Computed values

Calculations on CdO₄Sc₂ in I-4, tetragonal (P = 4 GPa) with GGA-PBE (remark: doubtful) yield a hole mass (harmonic mean over directions) of 3.260 m_e.
With PBE+D3(BJ), we obtain for IrS₄Ta in P2/m, monoclinic a mean distance from the Ir site to its 6 nearest neighbours of 2.398 Å.
With r²SCAN+rVV10, we obtain for GeO₆Si₂ in C2, monoclinic a mean electron mass of 0.51 m_e.
Calculations on ordered YSc₀.₅Ga₀.₅N₂ in Cm, monoclinic with r²SCAN yield a density of 5.647 g/cm³, a mean distance to the nearest neighbour of 2.175 Å, a lattice constant a of 10.84 Å, a lattice constant b of 3.265 Å, a lattice constant c of 5.835 Å and a β of the conventional cell of 97.03 °.
Calculations on D019 Fe₃Sn in P6₃/mmc, hexagonal (spin polarization neglected) with MS2 (remark: doubtful: it includes the strain energy of another functional's geometry) yield an energy relative to the ferromagnetic start of 746.9 meV per Fe atom.
Calculations on Au₄P₄PbSn in Amm2, orthorhombic (P = 1 GPa) with r²SCAN yield a volume of 20.7 Å³/atom.
Calculations on Br₂K₅N in P4/mmm, tetragonal with GGA-PBE yield a lattice constant a of 4.855 Å, a lattice constant c of 11.78 Å, a density of 2.209 g/cm³, a mean distance to the nearest neighbour of 3.159 Å, a shortest distance from K to its first shell of neighbours of 2.912 Å and a longest distance from K to its first shell of neighbours of 3.931 Å.
With GFN1-xTB (tight binding), we obtain for ordered Sn₀.₇Si₀.₃ in R3m, rhombohedral (remark: without LO-TO splitting) a top optical phonon of 476 cm-1.
Calculations on CoNiV₆ in Pm-3, cubic with PET-OMat-S (machine-learned potential) yield a volume of 12.6 Å³/atom.
With GGA-PBEsol, we obtain for ordered In₀.₅Al₁.₅O₃ in R-3, rhombohedral a volume of 10.5 Å³/atom.
Calculations on ReSTe in P-6m2, hexagonal with LDA yield a density of states within about 0.2 eV of the Fermi level of 0.870 states/eV per atom.
Calculations on ordered Mg₀.₇₅Zn₀.₂₅O in P3m1, trigonal with rigid-ion Morse (force field) yield a bulk modulus of 128 GPa.
Calculations on Ge₂N₄Si in Cc, monoclinic (-2.4% (001) biaxial strain) with PET-OMAD-S+D3(BJ) (machine-learned potential) yield a volume of 10.2 Å³/atom.
With PBE+D3, we obtain for CdSi₃Sr in I4mm, tetragonal a volume of 21.0 Å³/atom.
With PBE+U, we obtain for Cr₄O₁₅Pb₅Zr in Cmm2, orthorhombic a net moment of 0.00 μB/atom.
Calculations on ordered Ga₀.₂₅Sc₀.₅Al₀.₂₅N in P2/m, monoclinic with PET-OMAD-S (machine-learned potential) yield a shear modulus (Hill average) of 124.8 GPa, a Young's modulus (Hill average) of 316.0 GPa, a Poisson's ratio (Hill average) of 0.266, a longitudinal speed of sound in a polycrystal of 8.819 km/s, a transverse speed of sound in a polycrystal of 4.980 km/s and an elastic Debye temperature of 765.3 K.
Calculations on 2H delafossite AgCoO₂ (+2.25% (0001) biaxial strain) with SevenNet-0 (machine-learned potential) yield a volume of 11.9 Å³/atom.
With PET-OMat-S (machine-learned potential), we obtain for CN₄V₄W in P3m1, trigonal a lowest optical phonon at the zone centre (negative if imaginary) of 101.6 cm⁻¹.
Calculations on B₈Ni₆TaZr₆ in P6/m, hexagonal with GGA-PBE yield a largest spin moment on one atom of 0.000 μB.
With PET-OMat-S (machine-learned potential), we obtain for ordered Cd₀.₅Zn₀.₅S₀.₇₅Se₀.₂₅ in P3m1, trigonal (+2.4% uniaxial deformation along [1-100]) an energy relative to the unstrained cell of 2.466 meV/atom and a uniaxial stress, positive in tension of 1.357 GPa.
Calculations on Fe in Im-3m with EAM (force field) yield a shear modulus (Hill average) of 80.37 GPa, a Young's modulus (Hill average) of 207.7 GPa, an elastic constant C11 of 227.7 GPa, an elastic constant C12 of 135.7 GPa and an elastic constant C44 of 116.8 GPa. As measured, Fe (Im-3m) has a shear modulus of 81.6 GPa (293 K, soft), a Young's modulus of 211.4 GPa (bcc), a C11 of 237 GPa (bcc, 250 K), a C12 of 135 GPa (α, single crystal, 298 K) and a C44 of 116 GPa (bcc, 250 K).
With GGA-PBEsol, we obtain for Ca₃O₄Pb in C2/m, monoclinic an energy of formation of -2.54 eV/atom.
With HSE06@PBE, we obtain for GaAl3O6 in Pm (+2.4% biaxial strain in the (001) plane) a calculated band gap of 4.73 eV. As measured, GaAl3O6 (alloy, R-3c) has a band gap of 7.88 eV (film, XPS energy-loss onset).
Calculations on ordered Mg₀.₅Zn₀.₅O in P4mm, tetragonal (+0.75% uniaxial deformation along [001]) with GGA-PBEsol yield a static permittivity of 16.2.